Relaxed structures from a DFT study of interstitial Ru in InP (F-43m)

They can include metastable forms and reference structures, such as a clean host or a free molecule. Learned potentials proposed many of the starting structures, and made any amorphous part.

A periodic cell (In27P27Ru, charge +3, net moment 1 μB), relaxed in DD-RSH-CAM with forces of up to 0.14 eV/Å left:
55
Lattice="-8.8286 0 8.8286 0 8.8286 8.8286 -8.8286 8.8286 0" pbc="T T T"
In -5.907 5.865 0.153
In -2.898 0.182 2.888
In -5.9 2.985 2.967
In -8.838 5.912 2.959
In -2.971 5.877 2.966
In -5.907 8.786 2.957
P -4.432 4.423 4.436
P -7.369 7.345 4.43
P -10.274 10.348 4.479
In -5.906 0.237 5.893
In -8.832 2.984 5.895
In -2.966 2.986 5.905
In -11.649 5.865 5.892
In -5.899 5.892 5.901
In -0.158 5.875 5.903
In -8.842 8.785 5.894
In -2.944 8.783 5.914
In -5.877 11.48 5.921
P -7.364 4.421 7.366
P -4.423 7.342 7.372
P -10.313 7.356 7.39
P -7.408 10.207 7.422
P -13.217 10.33 7.408
P -10.318 13.222 7.416
In -11.805 2.999 8.824
In -5.891 2.987 8.829
In -8.831 5.879 8.825
In -2.953 5.915 8.843
In -11.779 8.82 8.85
In -8.839 11.74 8.848
In -8.908 0.182 8.903
In -5.883 8.781 8.853
P -10.318 4.441 10.305
P -13.237 7.356 10.316
P -7.396 7.356 10.312
P -10.316 10.286 10.312
P -4.473 10.352 10.276
P -13.208 13.222 10.306
P -7.412 13.221 10.329
P -10.309 16.215 10.317
P -16.147 10.349 10.351
In -5.893 5.873 11.637
In -8.853 2.984 11.769
In -8.853 8.825 11.774
In -11.779 11.74 11.788
P -10.315 7.356 13.23
P -13.206 10.207 13.218
P -7.412 10.336 13.212
P -10.299 13.223 13.214
P -13.283 16.127 13.299
P -15.985 13.286 13.472
Ru -14.762 14.958 14.691
P -13.433 13.303 16.022
P -10.348 10.352 16.155
P -16.154 16.126 16.171

A periodic cell (In27P27Ru, charge +3, net moment 3 μB), relaxed in DD-RSH-CAM with forces of up to 0.15 eV/Å left:
55
Lattice="-8.8286 0 8.8286 0 8.8286 8.8286 -8.8286 8.8286 0" pbc="T T T"
In -2.967 2.964 0.006
In -0.085 0.146 0.091
In -5.88 5.878 0.117
In -2.88 0.147 2.882
In -5.894 2.995 2.949
In -8.828 5.898 2.971
In -2.965 5.873 2.956
In -5.906 8.791 2.954
P -4.427 4.421 4.431
P -7.365 7.343 4.433
P -10.279 10.327 4.464
In -5.904 0.29 5.891
In -8.851 2.994 5.901
In -2.95 2.99 5.894
In -11.686 5.878 5.918
In -5.899 5.884 5.901
In -0.124 5.885 5.89
In -8.845 8.79 5.893
In -2.944 8.782 5.913
In -5.889 11.515 5.909
P -7.37 4.417 7.371
P -4.425 7.335 7.369
P -10.316 7.36 7.394
P -7.402 10.213 7.417
P -13.208 10.353 7.418
P -10.303 13.231 7.402
In -5.902 2.99 8.847
In -8.841 5.875 8.83
In -2.962 5.898 8.833
In -5.884 8.78 8.849
In -8.834 11.748 8.843
In -11.772 8.832 8.857
P -10.319 4.417 10.303
P -13.232 7.359 10.314
P -7.4 7.353 10.309
P -16.163 10.329 10.346
P -10.309 10.302 10.318
P -4.466 10.319 10.29
P -13.223 13.231 10.322
P -7.398 13.239 10.307
P -10.309 16.174 10.318
In -5.907 5.886 11.67
In -8.832 2.999 11.792
In -8.852 8.828 11.774
In -11.784 11.748 11.792
P -10.316 7.351 13.226
P -13.209 10.212 13.224
P -7.423 10.366 13.201
P -10.322 13.24 13.227
P -13.298 16.206 13.299
P -16.074 13.207 13.379
Ru -14.763 14.935 14.694
P -13.358 13.23 16.099
P -10.334 10.322 16.163
P -16.155 16.206 16.16

A periodic cell (In27P27Ru, charge +2, net moment 4 μB), relaxed in HSE06 with forces of up to 0.13 eV/Å left:
55
Lattice="-8.8286 0 8.8286 0 8.8286 8.8286 -8.8286 8.8286 0" pbc="T T T"
In -0.05 0.061 0.04
In -2.926 2.932 0.022
In -5.87 5.875 0.114
In -2.909 0.06 2.897
In -0.035 2.937 2.911
In -5.881 2.955 2.953
In -8.819 5.893 2.958
In -2.958 5.871 2.955
In -5.894 8.816 2.961
P -4.42 4.409 4.426
P -7.353 7.346 4.423
P -10.29 10.297 4.437
In -5.891 0.14 5.885
In -2.952 2.948 5.88
In -8.823 2.955 5.894
In -11.662 5.875 5.908
In -5.886 5.885 5.89
In -0.145 5.892 5.894
In -8.815 8.815 5.882
In -2.953 8.812 5.898
In -5.862 11.658 5.915
P -7.35 4.408 7.356
P -4.414 7.341 7.361
P -10.281 7.37 7.38
P -13.22 10.308 7.384
P -7.367 10.275 7.379
P -10.314 13.209 7.386
In -5.895 2.948 8.824
In -8.82 5.871 8.817
In -2.949 5.888 8.826
In -11.764 8.825 8.842
In -5.876 8.812 8.821
In -8.821 11.759 8.841
P -10.302 4.43 10.301
P -13.226 7.369 10.324
P -7.382 7.37 10.284
P -16.167 10.298 10.314
P -10.302 10.298 10.303
P -4.438 10.299 10.297
P -13.219 13.21 10.29
P -7.371 13.226 10.318
P -10.299 16.164 10.306
In -5.881 5.893 11.63
In -8.836 8.83 11.768
In -11.764 11.759 11.783
P -10.319 7.369 13.222
P -13.226 10.276 13.238
P -7.381 10.313 13.222
P -10.288 13.226 13.234
P -16.141 13.237 13.292
P -13.239 16.146 13.268
Ru -14.827 14.828 14.605
P -10.307 10.299 16.166
P -13.253 13.255 16.18
P -16.167 16.145 16.192

A periodic cell (In27P27Ru, charge +1, net moment 3 μB), relaxed in HSE06 with forces of up to 0.24 eV/Å left:
55
Lattice="-8.8286 0 8.8286 0 8.8286 8.8286 -8.8286 8.8286 0" pbc="T T T"
In -0.02 0.037 0.023
In -2.9 2.89 0.052
In -5.936 5.938 0.062
In -2.923 0.026 2.927
In -0.033 2.934 2.92
In -5.884 2.959 2.945
In -8.822 5.888 2.946
In -5.888 8.809 2.947
In -2.952 5.881 2.953
P -4.413 4.408 4.42
P -7.356 7.346 4.423
P -10.292 10.293 4.436
In -11.683 5.937 5.846
In -5.883 0.097 5.885
In -2.943 2.949 5.887
In -8.825 2.957 5.893
In -5.887 5.878 5.888
In -0.032 5.883 5.915
In -8.828 8.81 5.892
In -2.93 8.786 5.898
In -5.931 11.583 5.85
P -7.352 4.409 7.365
P -4.409 7.329 7.365
P -10.29 7.36 7.384
P -7.37 10.243 7.401
P -13.224 10.315 7.38
P -10.293 13.22 7.37
In -5.886 2.949 8.834
In -8.818 5.877 8.832
In -11.768 8.837 8.842
In -5.874 8.785 8.845
In -8.828 11.763 8.841
In -11.765 14.701 8.83
P -10.305 4.422 10.302
P -7.361 7.338 10.32
P -13.232 7.357 10.306
P -16.171 10.299 10.314
P -10.292 10.291 10.315
P -4.433 10.285 10.308
P -13.223 13.22 10.306
P -7.364 13.237 10.302
P -10.298 16.172 10.301
In -5.854 5.878 11.734
In -8.825 8.827 11.779
In -11.767 11.764 11.786
P -10.286 7.337 13.238
P -13.209 10.242 13.234
P -7.373 10.325 13.228
P -10.291 13.237 13.235
P -16.164 13.192 13.261
P -13.267 16.208 13.262
Ru -14.542 14.383 14.85
P -10.3 10.291 16.169
P -13.205 13.207 16.224
P -16.179 16.221 16.162

A periodic cell (In27P27Ru, charge +2), relaxed in DD-RSH-CAM with forces of up to 0.14 eV/Å left:
55
Lattice="-8.8286 0 8.8286 0 8.8286 8.8286 -8.8286 8.8286 0" pbc="T T T"
In -0.015 0.017 0.021
In -2.869 2.875 0.078
In -5.796 5.801 0.118
In -2.927 0.015 2.933
In -5.871 2.967 2.941
In -2.969 5.863 2.941
In -8.799 5.874 2.977
In -5.874 8.809 2.977
P -4.412 4.404 4.426
P -7.344 7.346 4.434
P -10.283 10.286 4.451
In -5.971 0.192 5.807
In -0.211 5.962 5.828
In -2.959 2.939 5.887
In -8.835 2.968 5.903
In -5.882 5.88 5.893
In -8.8 8.81 5.904
In -2.965 8.832 5.909
In -11.66 5.799 5.982
In -5.77 11.672 6.006
P -7.351 4.406 7.362
P -4.413 7.343 7.362
P -10.28 7.366 7.382
P -13.253 10.276 7.353
P -7.358 10.282 7.383
P -10.303 13.233 7.353
In -5.89 2.94 8.815
In -8.836 5.863 8.806
In -2.955 5.879 8.819
In -11.774 8.817 8.831
In -5.865 8.833 8.81
In -8.814 11.776 8.828
P -7.427 7.419 10.226
P -10.269 4.415 10.336
P -13.222 7.367 10.325
P -16.152 10.285 10.32
P -10.335 10.336 10.272
P -4.423 10.271 10.332
P -13.252 13.235 10.3
P -7.366 13.221 10.322
P -10.291 16.138 10.313
In -5.949 5.962 11.562
In -8.87 8.862 11.734
In -17.649 11.78 11.78
In -11.779 11.778 11.791
P -10.376 7.418 13.176
P -13.222 10.28 13.246
P -7.431 10.369 13.172
P -10.283 13.223 13.238
P -16.014 13.227 13.42
P -13.241 16.02 13.386
Ru -15.121 15.109 14.31
P -10.273 10.271 16.179
P -16.048 16.019 16.19
P -13.163 13.183 16.272

A periodic cell (In27P27Ru, charge +1, net moment 3 μB), relaxed in DD-RSH-CAM with forces of up to 0.19 eV/Å left:
55
Lattice="-8.8286 0 8.8286 0 8.8286 8.8286 -8.8286 8.8286 0" pbc="T T T"
In -5.884 5.864 0.058
In -2.889 0.1 2.914
In -5.873 2.966 2.944
In -8.817 5.903 2.941
P -4.403 4.424 4.411
P -7.34 7.356 4.41
P -10.252 10.337 4.435
In -5.944 0.156 5.894
In -8.826 2.972 5.884
In -2.936 2.964 5.876
In -11.703 5.861 5.874
In -5.872 5.896 5.883
In -0.077 5.889 5.889
In -8.816 8.814 5.88
In -5.865 11.659 5.903
P -7.344 4.424 7.349
P -10.297 7.357 7.35
P -4.398 7.356 7.359
P -13.218 10.313 7.357
P -7.364 10.262 7.38
P -10.296 13.227 7.376
In -11.768 2.949 8.83
In -5.866 2.967 8.81
In -8.827 5.888 8.809
In -2.92 5.909 8.827
In -11.77 8.821 8.817
In -5.87 8.814 8.831
In -8.82 11.757 8.833
In -8.84 0.09 8.864
P -10.288 4.423 10.294
P -13.233 7.356 10.292
P -7.371 7.361 10.282
P -16.142 10.334 10.315
P -10.302 10.289 10.289
P -4.424 10.316 10.29
P -13.203 13.232 10.28
P -7.369 13.228 10.312
P -10.283 16.21 10.302
In -5.878 5.881 11.661
In -8.805 2.979 11.766
In -11.77 5.887 11.759
In -14.703 8.82 11.766
In -8.834 8.827 11.759
In -11.763 11.76 11.768
P -10.303 7.359 13.224
P -13.213 10.269 13.229
P -7.391 10.338 13.203
P -10.281 13.231 13.214
P -13.167 16.2 13.193
P -16.108 13.241 13.313
Ru -14.742 15.087 14.542
In -11.757 8.821 14.719
P -10.299 10.319 16.169
P -13.261 13.242 16.156
P -16.21 16.172 16.24
